With r2SCAN+D3(BJ), we obtain for monoclinic ordered Al0.5In0.5SiS3 (space group Cm, monoclinic) ([100] axis strained uniaxially by +1.2%) an a of 12.27 Å, a lattice parameter b of 3.463 Å, a lattice constant c of 9.864 Å, a crystal density of 3.094 g/cm^3, an average nearest-neighbor distance of 2.216 Å and a shortest In nearest-neighbour distance of 2.648 Å.
Calculations on NbPdPt (space group I4mm) with AM05 yield a DOS within ~0.2 eV of EF of 0.549 states/eV per atom and an average Fermi velocity of 3.991 10⁵ m/s.
With r²SCAN, we obtain for tetragonal C1 Co2 Mg1 Ni1 (space group P4/mmm, tetragonal) (remark: doubtful: the cells may be in different spin or electronic states, so their differences needn't come from the stated change) a DOS within ~0.4 eV of EF of 0.719 states/eV per atom and a mixing energy relative to Co3MgC and Ni3MgC in the Pm-3m structure of 11.54 meV atom⁻¹.
With BEEF-vdW, we obtain for tetragonal Lu1 Ru1 Sn1 (space group P4/nmm, tetragonal) a formation energy from the elements of -0.49 eV atom⁻¹.
Calculations on tetragonal gallium orthoarsenate (GaAsO4) (space group I4_1/amd, tetragonal) with r²SCAN yield a softest optical mode frequency at q = 0 (negative if unstable) of -53.13 cm-1, an ε∞ (isotropic average) of 3.961 and a directionally averaged long-wavelength refractive index of 1.990.
With PBEsol, we obtain for ScZrZn2 (space group P4/mmm) a B0 of 99 GPa.
Calculations on orthorhombic As1 Ga2 In1 N2 (space group Imm2, orthorhombic) (-0.75% (001) biaxial strain) with MS-PBEl yield a volume per atom of 16.2 Å3/atom.
Calculations on triclinic H4 Rb4 S3 Te1 (space group P1, triclinic) (lattice fixed to that of K4H4TeS3) with r²SCAN yield a total (electronic + ionic) dielectric constant of 6.2.
Calculations on orthorhombic Mg2 Ra1 S2 Se1 (space group Immm, orthorhombic) with LDA yield an electron effective mass of 0.40 m₀.
With PBEsol, we obtain for monoclinic Ge3 Nb1 Pt2 (space group Pm, monoclinic) a volume per atom of 16.6 Å3/atom.
With r2SCAN+D3(BJ), we obtain for 1T-hafnium(IV) selenide (at 1 gigapascals) a volume per atom of 24.3 Å3/atom.
Calculations on trigonal Ag1 Se2 Y1 (space group P3m1, trigonal) with PBEsol on HSE06 bands with spin–orbit coupling yield an orientation-averaged electron mobility at room temperature of 22.67 cm²/Vs, a basal-plane component of the electron mobility tensor at room temperature of 25.29 cm²/Vs, a μn (∥ c, T = 300 K) of 17.42 cm²/Vs, a μh (300 K, directional average) of 39.34 cm²/Vs, a hole drift mobility μp (⊥ c, T = 300 K) of 38.21 cm²/Vs and a hole mobility parallel to c at room temperature of 41.59 cm²/Vs.
With r²SCAN, we obtain for tetragonal Cu1 In1 S4 Si1 (space group I-4, tetragonal) a volume per atom of 21.8 Å3/atom.
Calculations on tetragonal scandium monosilicate (Sc2SiO5) (space group I4_1/amd, tetragonal) with r²SCAN (remark: without LO-TO splitting) yield a highest Γ-point phonon frequency of 966 cm-1.
With PET-MAD-S 1.6 (machine-learned potential), we obtain for hexagonal C1 N2 O2 Y2 (space group P6_3/mmc, hexagonal) a volume per atom of 13.9 Å3/atom.
With MACE-MPA-0 (machine-learned potential), we obtain for Y4GaSi3 (space group Cm) a volume per atom of 22.3 Å3/atom.
With r2SCAN+D3(BJ), we obtain for rhombohedral ordered In0.75Ga0.25Se0.75S0.25 (space group R3m, rhombohedral) (applied [1-100]–[0001] shear of +4.5%) (remark: without LO-TO splitting) a highest Γ-point phonon frequency of 279 cm-1.
Calculations on trigonal Ag2 As2 Ca1 La1 (space group P-3m1, trigonal) with PBEsol yield a calculated electronic band gap of 0.00 eV.
Calculations on trigonal Hf1 Pt1 Se6 Ti1 (space group P312, trigonal) with optB88-vdW yield a formation energy from the elements of -0.95 eV atom⁻¹.
With PET-MAD-S 1.6+D3(BJ) (machine-learned potential), we obtain for tetragonal Cu1 Na2 O2 Tl1 (space group I4mm, tetragonal) a volume per atom of 15.6 Å3/atom.
With LDA, we obtain for rhombohedral manganese metal (Mn) (space group R-3m, rhombohedral) a DOS within ~0.2 eV of EF of 1.365 states/eV per atom and an average Fermi velocity of 3.073 10⁵ m/s.
Calculations on tetragonal zinc indium selenide (ZnIn2Se4) (space group P-42m, tetragonal) with LDA (remark: without LO-TO splitting) yield a highest Γ-point phonon frequency of 229 cm-1.
Calculations on rhombohedral ordered ZnGa1.5Al0.5O4 (space group R-3m, rhombohedral) with r²SCAN yield a formation energy from the elements of -2.23 eV atom⁻¹.
Experiment gives unstrained GeO2 (P42/mnm) a volume of 9.20 Å³/atom (diffraction). Calculations on orthorhombic germanium oxide (GeO2) (space group Pna2_1, orthorhombic) ([100] axis strained uniaxially by +0.5%) with LDA yield a volume per atom of 14.5 Å3/atom.
With PET-OMat-S (machine-learned potential), we obtain for trigonal Ag2 Au1 Sn1 (space group P3m1, trigonal) a softest optical mode frequency at q = 0 (negative if unstable) of 39.04 cm-1.
With r²SCAN, we obtain for tetragonal O4 Pb1 Zn3 (space group P-4m2, tetragonal) a hole eff. mass (directional harmonic avg.) of 1.536 m₀.
With SevenNet-l3i5 (machine-learned potential), we obtain for tetragonal ordered Mg0.5Cd0.5SnAs2 (space group I-4, tetragonal) a C44 of 20.06 GPa, a Hill-averaged Poisson ratio of 0.343, a longitudinal wave velocity of the polycrystalline aggregate of 3.802 km s⁻¹, a transverse elastic wave velocity in the polycrystal of 1.860 km s⁻¹ and a θD from the mean sound velocity of 202.3 K.
Calculations on tetragonal Ag1 Ga2 Sc1 (space group P4/mmm, tetragonal) with HSE06 yield a volume per atom of 17.8 Å3/atom.
Calculations on tetragonal In1 La2 (space group I4/mmm, tetragonal) with PET-OMat-S (machine-learned potential) yield a formation energy from the elements of -0.34 eV atom⁻¹.
Calculations on rhombohedral Ag1 Sc1 Se2 (space group R3m, rhombohedral) with HISS yield a calculated electronic band gap of 2.15 eV.
With HSE06, we obtain for tetragonal P1 Pd2 Si1 Sr1 (space group I4mm, tetragonal) (lattice fixed to that of SrPd2GeP) a DOS within ~0.2 eV of EF of 0.337 states/eV per atom.
When unstrained CO2 (Pa-3) is measured, the volume is 14.82 Å³/atom (150 K, diffraction). Calculations on monoclinic carbon dioxide (CO2) (space group C2, monoclinic) (-3% (001) biaxial strain) with PBEsol yield a volume per atom of 8.8 Å3/atom.